Computed values

Q: What does HSEsol give for rhombohedral Mn2SSe [R-3m] (ferromagnetically ordered)?
A: The highest spin magnetic moment among all atomic sites is 4.457 μB.

Q: What does DFT-PBE give for hexagonal intermetallic Zr2Fe3Ni [P63/mmc]?
A: The highest spin magnetic moment among all atomic sites is 1.680 μB.

Task: estimate the PBE+D3(BJ) result for trigonal ReMo3S6Se2 [P3m1].
Answer: highest spin magnetic moment among all atomic sites 0.302 μB

Q: What does DFT-r2SCAN give for monoclinic NbNi2AsO7 [Cm]?
A: The highest spin magnetic moment among all atomic sites is 1.700 μB.

Task: estimate the DFT-PBEsol result for spinel Co3O4 (remark: doubtful).
Answer: highest spin magnetic moment among all atomic sites 2.177 μB
Measurements on it find an ordered moment of 3.26 μB (spinel, for Co, 4.2 K, Co2+ on tetrahedral A sites).

Q: What does PBE+U give for trigonal Ag2Mn3VO8 (silver manganese vanadium oxide) [P31c]?
A: The highest spin magnetic moment among all atomic sites is 3.930 μB.

Task: estimate the LDA+U result for orthorhombic CdVO3 (cadmium vanadium oxide) [Cmcm] (initial space group Cmcm).
Answer: highest spin magnetic moment among all atomic sites 0.708 μB

Task: estimate the DFT-PBE result for orthorhombic intermetallic LaFeIn4 [Pmma].
Answer: highest spin magnetic moment among all atomic sites 1.430 μB

Q: What does PBE+U give for Ca2GaVO6 [Fm-3m]?
A: The highest spin magnetic moment among all atomic sites is 0.000 μB.

Q: What does DFT (LDA) give for orthorhombic Fe2SiO4 [Fmm2] (strained +2.25% in shear between [010] and [100])?
A: The highest spin magnetic moment among all atomic sites is 3.249 μB, the energy difference ΔE with respect to the unstrained lattice is -3.892 meV/atom and the shearing stress (τ) is -1.466 GPa.
As measured, unstrained Fe2SiO4 (Pnma) has an ordered moment of 4.4 μB (single crystal, for Fe, single-crystal neutron diffraction).

Q: What does DFT (LDA) give for monoclinic MoLiP2O8 [P21/c] (-4.5% strain applied along the [100] axis)?
A: The highest spin magnetic moment among all atomic sites is 0.769 μB.

Q: What does DFT-PBEsol give for orthorhombic NaLiCr2F8 (sodium lithium chromium fluoride) [Immm] (+0.8% isotropic strain within the (100) plane)?
A: The highest spin magnetic moment among all atomic sites is 2.320 μB, the energy difference ΔE with respect to the unstrained lattice is 0.469 meV/atom and the average in-plane stress (tensile positive) is 0.744 GPa.

Q: What does DFT-PBE give for orthorhombic MnGe3Te4 [Cmmm]?
A: The highest spin magnetic moment among all atomic sites is 4.176 μB.

Q: What does r2SCAN0 give for trirutile VTa2O6 ((001)-layered antiferromagnetic order)?
A: The highest spin magnetic moment among all atomic sites is 2.495 μB.

Q: What does DFT-r2SCAN give for orthorhombic PdV2O4 (palladium vanadium oxide) [Imma]?
A: The highest spin magnetic moment among all atomic sites is 2.000 μB.

Q: What does DFT-r2SCAN give for Cr2MnF12 [I-42d]?
A: The highest spin magnetic moment among all atomic sites is 4.410 μB.

Task: estimate the DFT-r2SCAN result for monoclinic Mn2CoNb2O8 (manganese cobalt niobium oxide) [C2/c].
Answer: highest spin magnetic moment among all atomic sites 4.460 μB

Task: estimate the DFT-r2SCAN result for monoclinic Na4VCr3O8 (sodium vanadium chromium oxide) [C2/m].
Answer: highest spin magnetic moment among all atomic sites 2.870 μB

Q: What does DFT-PBE give for hexagonal SbVP2Cl2 [P-6m2] (remark: doubtful)?
A: The highest spin magnetic moment among all atomic sites is 0.308 μB.

Task: estimate the DFT-r2SCAN result for rhombohedral MnVO3 (manganese vanadium oxide) [R-3].
Answer: highest spin magnetic moment among all atomic sites 4.321 μB

Q: What does PBE+U give for NaLiFe2F7 [Imma]?
A: The highest spin magnetic moment among all atomic sites is 4.420 μB.

Task: estimate the PBE+D3(BJ) result for WTi2ReS8 [P-6m2].
Answer: highest spin magnetic moment among all atomic sites 0.369 μB

Task: estimate the DFT-r2SCAN result for Mn2CoMoO6 [R3].
Answer: highest spin magnetic moment among all atomic sites 4.500 μB

Q: What does PBE+U give for cubic EuIrAs (europium iridium arsenide) [P213]?
A: The highest spin magnetic moment among all atomic sites is 6.720 μB.

Q: What does PBE+U give for monoclinic Gd4S3Br6 [C2/c]?
A: The highest spin magnetic moment among all atomic sites is 6.870 μB.

Q: What does DFT-PBEsol give for ScNiSb [F-43m] (on the lattice of LuNiSb)?
A: The highest spin magnetic moment among all atomic sites is 0.000 μB.

Task: estimate the DFT-r2SCAN result for monoclinic Mn4FeVO8 (manganese iron vanadium oxide) [C2/m].
Answer: highest spin magnetic moment among all atomic sites 4.510 μB

Q: What does DFT-PBEsol give for a sheet of MnPO3 (remark: not the ground state)?
A: The highest spin magnetic moment among all atomic sites is 4.189 μB.

Q: What does PBE+U give for orthorhombic Be2CrO4 (beryllium chromium oxide) [Pbam]?
A: The highest spin magnetic moment among all atomic sites is 2.080 μB.

Q: What does DFT (LDA) give for ReO3-type FeF3 [Pm-3m] (-0.8% isotropic strain within the (001) plane)?
A: The highest spin magnetic moment among all atomic sites is 4.046 μB, the energy difference ΔE with respect to the unstrained lattice is 1.618 meV/atom and the average in-plane stress (tensile positive) is -2.561 GPa.
When unstrained FeF3 (pyrochlore, Fd-3m) is measured, the ordered moment is 3.32 μB (for Fe, neutron diffraction).

Q: What does DFT-PBE give for hexagonal Ni6Tl4B (nickel thallium boride) [P63/mmc]?
A: The highest spin magnetic moment among all atomic sites is 0.000 μB.

Task: estimate the PBE+U result for EuRuGe2 [Pnma].
Answer: highest spin magnetic moment among all atomic sites 6.700 μB